{"compound": "Ti2F", "space_group": "R-3m", "method": "DFT (r2SCAN)", "volume [Å³/atom]": 13.4}
{"compound": "lithium strontium copper phosphide (LiSr17Cu18P18)", "space_group": "#156", "method": "hybrid DFT (HSE06)", "volume [Å³/atom]": 20.7}
{"compound": "indium gallium nitride (InGa3N4)", "space_group": "#31", "method": "r2SCAN+rVV10", "formation energy [eV/atom]": -0.56}
{"compound": "Ca-Pd-Au compound CaPd2Au3", "space_group": "#191", "method": "DFT (r2SCAN)", "net magnetic moment [μB/atom]": 0.00}
{"compound": "Ta2P4O15", "space_group": "#4", "method": "an optimally tuned hybrid with spin-orbit coupling", "calculated band gap [eV]": 7.35}
{"compound": "tungsten boride (W3B)", "space_group": "#63", "system": "(011) surface", "method": "DFT (r2SCAN)", "surface energy [J/m2]": 3.30}
{"compound": "double perovskite Cs2NaScCl6", "space_group": "#225", "system": "(111) surface", "method": "band alignment (HSE06, as a correction to r2SCAN+rVV10)", "remark": "about 1.4 eV more on a face of like energy", "margin for making oxygen at pH 7 by HSE06 [eV]": 1.45}
{"compound": "Zn2TeSe", "space_group": "#115", "method": "r2SCAN+rVV10", "mean surface energy of the equilibrium shape [J/m²]": 0.46, "share of the equilibrium shape on its main form of face [%]": 67, "flatness of the equilibrium shape": 1.01, "elongation of the equilibrium shape": 1, "sphericity of the equilibrium shape": 0.911, "formation energy of a 5 nm particle [eV per atom]": -0.560}
{"compound": "B2 YCd", "space_group": "#221", "system": "(111) surface", "method": "DFT (r2SCAN)", "work function [eV]": 3.25}
{"compound": "Ba2Sb2O7", "space_group": "#74", "method": "r2SCAN+rVV10", "net magnetic moment [μB/atom]": 0.00}
{"compound": "MgAl2SiN4", "space_group": "I-42m", "system": "(102) surface", "method": "the study of adsorption in HSE06+D4 (starting from r2SCAN+rVV10's structures)", "adsorption energy of CO by HSE06+D4 [eV]": -1.54}
{"compound": "K2ZnSb(SH)S3", "space_group": "#2", "method": "DFT (r2SCAN)", "shear modulus [GPa]": 13, "Young's modulus [GPa]": 32}
{"compound": "Cu2BeSnTe4", "space_group": "I-4", "method": "DFT (r2SCAN)", "electronic permittivity by r2SCAN": 13.27}
{"compound": "barium strontium iodide (BaSr2I6)", "space_group": "#15", "method": "DFT (r2SCAN)", "net magnetic moment [μB/atom]": 0.00}
{"compound": "BaPt2SnBi", "space_group": "P21/m", "system": "(101) surface", "method": "r2SCAN+rVV10", "work function [eV]": 2.97}
{"compound": "Ga2Te5", "space_group": "C2/m", "method": "DFT (r2SCAN)", "formation energy [eV/atom]": -0.29}
{"compound": "barium zirconium oxide (Ba3Zr2O7)", "space_group": "#139", "method": "DFT (r2SCAN)", "density [g/cm³]": 6.08, "energy above competing phases [meV/atom]": -1, "cohesive energy [eV/atom]": 6.59}
{"compound": "magnesium gallium oxide (MgGa2O4)", "space_group": "#14", "method": "DFT (r2SCAN)", "formation energy [eV/atom]": -2.27}
{"compound": "potassium magnesium oxide (K2MgO2)", "space_group": "#72", "method": "DFT (r2SCAN)", "net magnetic moment [μB/atom]": 0.00}
{"compound": "strontium cadmium chloride (SrCd2Cl6)", "space_group": "#162", "method": "a hybrid's calculation of manganese's light (HSE06 ΔSCF on r2SCAN+U's structure, scaled to measurement)", "energy of Mn²⁺'s emission [eV]": 2.026}
{"compound": "SbS2", "space_group": "C2/m", "method": "hybrid DFT (HSE06)", "calculated least direct gap [eV]": 1.84, "calculated band gap with spin-orbit coupling [eV]": 1.60}
{"compound": "indium gallium arsenide (InGa7As8)", "space_group": "#216", "system": "H in an interstitial position", "method": "the study of a defect in DD-RSH-CAM (with r2SCAN's lattice and size correction)", "defect's donor level by DD-RSH-CAM, below the conduction-band bottom [eV]": 0.26, "defect's acceptor level by DD-RSH-CAM, above the valence-band top [eV]": 0.94, "defect's deepest level by DD-RSH-CAM, from the nearer band edge [eV]": 0.26, "formation energy of interstitial H⁺ at the valence-band top, from H2 gas, by DD-RSH-CAM [eV]": 1.35}
{"compound": "palladium silicide (Pd13Si2)", "space_group": "#2", "system": "(11-2) surface", "method": "BEEF-vdW, on RPBE's structures", "adsorption energy of H by BEEF-vdW [eV]": -0.41, "adsorption energy of O by BEEF-vdW [eV]": 0.47, "adsorption energy of H less that of O by BEEF-vdW [eV]": -0.88}
{"compound": "Cr4Sn3Ge(PO4)8", "space_group": "#8", "method": "r2SCAN+U", "bulk modulus [GPa]": 49}